First-principles data

WMoN2 (Imm2), -0.8% biaxial strain in the (010) plane / GGA-PBEsol / mean atomic volume: 9.8 Å³ per atom
PbSnS$_2$ (R$\bar{3}$m), (11$\bar{2}$0) in-plane biaxial strain of +1% / DFT-LDA / mean atomic volume: 24.1 Å³ per atom
CoZnOTe (R3m), (0001) in-plane biaxial strain of +1% / GGA-PBE / mean atomic volume: 17.1 Å³ per atom
GeSi$_2$ (C2/m), (001) in-plane biaxial strain of -1.5% / SevenNet-0 (machine-learned potential) / mean atomic volume: 21.0 Å³ per atom
CdB$_2$I$_8$ (P$\bar{3}$m1) / PBE+D3(BJ) / mean atomic volume: 40.4 Å³ per atom
IrCo$_5$ (Cmmm), uniaxial strain ε = -1% along [100] / GGA-PBEsol / mean atomic volume: 11.0 Å³ per atom
NiAs-type nickel(II) selenide, at 3 GPa / GGA-PBEsol / mean atomic volume: 14.4 Å³ per atom; vs expt.: NiSe (P63/mmc) at ambient pressure: volume 15.51 Å³/atom (diffraction)
TmNiP (F-43m) / GGA-PBEsol / mean atomic volume: 16.7 Å³ per atom